1. BN (F-43m), -1% biaxial strain in the (111) plane: GW (G0W0@PBE) theoretical E_g^dir 10.87 eV [lab value: BN (hexagonal (h-BN), P63/mmc): smallest direct gap = 6.45 eV (film, doped, 300 K, photocurrent excitation spectroscopy)]
2. Hf3GeO8 (Cmmm): GW (G0W0@r2SCAN) theoretical E_g^dir 2.784 eV
3. Ga4AlP2As3 (Imm2), (010) in-plane biaxial strain of +2.4%: HSE06 hybrid DFT theoretical E_g^dir 1.633 eV, median optical transition energy 5.014 eV
4. BiZnPTe (R-3m): SCAN+rVV10 theoretical E_g^dir 0.610 eV
5. C4H3As3 (Pc): HSE06+D3 theoretical E_g^dir 2.922 eV, hole effective mass m_h* harmonically averaged over directions 3.282 m₀
6. Cu2ZnZrSe4 (I-42m): HSE12 theoretical E_g^dir 2.158 eV
7. C22H14 (P-1), pressure: 1 GPa: r2SCAN+D3(BJ) (remark: doubtful: the cell isn't fully relaxed) theoretical E_g^dir 0.463 eV [lab value: C22H14 (P-1) at ambient pressure: optical gap = 1.78 eV (10 K, reflectance and transmission)]
8. Cs3KAg2As2 (Pm), fixed Cs3KAg2P2 cell: rMGGAC theoretical E_g^dir 1.466 eV